optB88-vdW predicts that trigonal C1 Ge7 (space group P3m1, #156) has an atomic volume of 21.6 Å3/atom.
PBE predicts that orthorhombic Cu2 K1 Nb1 Se4 (space group Ama2, #40) has an atomic volume of 26.8 Å3/atom. In experiments on it, the volume is 25.42 Å³/atom (diffraction).